First-principles data

Within HISS, the (100) face of Ni6S2Si (I4mm) (6.9 Å film) is found to have a calculated VBM–CBM gap of 0.00 eV.
Within DFT (PBEsol), As at the N position (site 1 of 3) in Al2In2N3P (Pm) (1 in 12) is found to have a substitution energy of 0.22 eV.
A neutral N interstitial defect in Ag3In4Sn (P3m1) (32-atom cell, from the pure elements) was studied in PET-OMat-S (machine-learned potential), where its formation energy equals 1.35 eV.
Se substituting for Br in H4CoO2Br2 (C2/m) (1 in 6) was studied in LDA+U, where its total spin moment ms of the cell equals 8 μB and its highest spin moment of any atom equals 2.558 μB.
Ca2MnWO6 (P21/c) was studied in PBE0-1/3 (remark: not the ground state), where its calculated maximum gap around the Fermi energy equals 4.338 eV, its calculated electronic gap between occupied and empty levels equals 4.338 eV and its highest spin moment of any atom equals 4.435 μB. When Ca2MnWO6 (P21/c) is measured, the ordered moment is 4.91 μB (for Mn, 1.9 K, neutron powder diffraction).
AgAuBa2Mg4Si2 (Amm2) was studied in DFT-LDA, where its D(E) averaged from about 0.4 eV below to about 0.4 eV above EF equals 0.427 states/eV per atom and its mixing energy relative to BaMg2AuSi and BaMg2AgSi in the I4mm structure equals -0.365 meV atom⁻¹.
A neutral Ga monovacancy (6-fold site) in Ca3Cu2Ga9 (C2/m) (28-atom cell, from the pure elements) was studied in r²SCAN+D3(BJ), where its formation energy equals 1.27 eV.
A neutral Sc vacancy in Sc2Ta3C4 (C2/m) (27-atom cell, from the pure elements) was studied in DFT (PBEsol), where its formation energy equals 5.24 eV.